{"formula": "P₂SrZn₂", "sg": "P3̄m1", "case": "(112̄0) slab, 8.1 Å film", "expt.": "P2SrZn2 (P-3m1): ionisation energy = 5 eV (powder, photoelectron yield spectroscopy)", "xc": "DFT (r2SCAN)", "ionization potential (IP) [eV]": 4.00}
{"formula": "Ba₂Cl₂PTl", "sg": "P6̄m2", "case": "(112̄0) slab, 8.9 Å film", "xc": "PBE0@PBE", "ionization potential (IP) [eV]": 3.60}
{"formula": "barium hexafluorosilicate", "sg": "Fm3̄m", "case": "(110) slab, 9.0 Å film", "xc": "hybrid DFT (HSE06)", "ionization potential (IP) [eV]": 8.76}
{"formula": "Bi₃S₆Sb", "sg": "Cmc2₁", "case": "(100) slab, 10.9 Å film", "xc": "hybrid DFT (HSE06)", "remark": "doubtful: the cells may differ in a second way, such as a distortion that only some of them made, so their differences needn't come from the stated change", "ionization potential (IP) [eV]": 5.67}